Simulation summary

At the PBE0 level, ScBi₂FeO₆ (R3, #146) shows a theoretical band-gap energy of 4.1 eV.

According to TPSS, ThCr2Si2-type LaPd₂As₂ ((001) biaxial strain, ε = +3%) has a theoretical band-gap energy of 0.0 eV. Experimentally, unstrained LaPd2As2 (ThCr2Si2 type, collapsed tetragonal, I4/mmm) has a band gap of 0 eV (a metal, no gap).

At the vdW-DF-C09 level, Mg₇Li (P6̄m2, #187) (-1.5% biaxial strain parallel to (0001), zero out-of-plane strain) shows a theoretical band-gap energy of 0.0 eV.

At the HSE06@PBE level, Ga4TeSeS2 (P3m1) (-0.8% biaxial strain in the (0001) plane) shows a theoretical band-gap energy of 1.0 eV.

At the HSEsol level, AuCuHgI₄ (P222, #16) shows a theoretical band-gap energy of 1.3 eV.

According to PBE+D4, ferroelectric sodium nitrite (-3.6% biaxial strain parallel to (100), zero out-of-plane strain) has a theoretical band-gap energy of 2.4 eV. Measurements on unstrained NaNO2 (Imm2) find an optical gap of 3.14 eV (293 K).

According to GGA-PBEsol, SiTi₃Se₈ (P4̄m2, #115) (pressure: 1 GPa) has a theoretical band-gap energy of 0.0 eV.

At the GGA-PBE level, GaAlN2 (P3m1) shows a theoretical band-gap energy of 2.6 eV.

At the HSE06@PBE level, In₄GaAlN₆ (P3m1, #156) shows a theoretical band-gap energy of 1.3 eV.

At the GGA-PBEsol level, ThCoGa₄ (Cmcm, #63) (uniaxially strained by -4.5% along [001], zero transverse strain) shows a theoretical band-gap energy of 0.0 eV. Measurements on unstrained ThCoGa4 (Cmcm) find a band gap of 0 eV (metallic, no gap).

At the HSE06 level, titanium dioxide (TiO₂) (Pca2₁, #29) (in the unit cell of ZrO₂) shows a theoretical band-gap energy of 3.6 eV. Experimentally, unstrained TiO2 (anatase, I41/amd) has a band gap of 3.25 eV.

According to rev-vdW-DF2, InAlPI (P4mm, #99) (in the unit cell of InGaPI) has a theoretical band-gap energy of 0.0 eV.